Calculations on wurtzite BP (P63mc) (+3% uniaxial strain along [0001]) with PET-OMat-S (machine-learned potential) yield a V/N of 12.1 A^3/atom. When unstrained BP (F-43m) is measured, the volume is 11.68 Å³/atom (diffraction). With DFT-PBE, we obtain for AlB2-type YB2 (P6/mmm) (at 12 GPa) a V/N of 11.3 A^3/atom. Experimentally, YB2 (P6/mmm) at ambient pressure has a volume of 11.98 Å³/atom (diffraction). With SevenNet-0 (machine-learned potential), we obtain for trigonal Ti4V2CN (P-3m1) a V/N of 13.4 A^3/atom. Calculations on tetragonal Pb2ZnSe2Te (I4/mmm) with DFT-PBEsol yield a V/N of 26.5 A^3/atom. Calculations on zinc-blende ZnS (F-43m) with PW91 yield a V/N of 20.6 A^3/atom. In the lab, it shows a volume of 19.84 Å³/atom (diffraction). With rSCAN, we obtain for B2AsSb (R3m) (at 8 GPa) a V/N of 14.9 A^3/atom. Calculations on tetragonal In2GaN3 (I4/mmm) with DFT-PBEsol yield a V/N of 11.6 A^3/atom. Calculations on tetragonal Ca2ZnN2 (I4/mmm) with PET-OMat-S (machine-learned potential) yield a V/N of 16.4 A^3/atom. As measured, it has a volume of 16.26 Å³/atom (diffraction).